{"compound": "rhombohedral Mg2ScAu2Ga2", "space_group": "R-3m, no. 166", "method": "EV93", "calculated band-gap energy [eV]": 0.00}
{"compound": "Mg2Si", "space_group": "Fm-3m", "method": "DFT-LDA", "calculated band-gap energy [eV]": 0.16, "measured": "band gap = 0.77 eV (extrapolated to 0 K)"}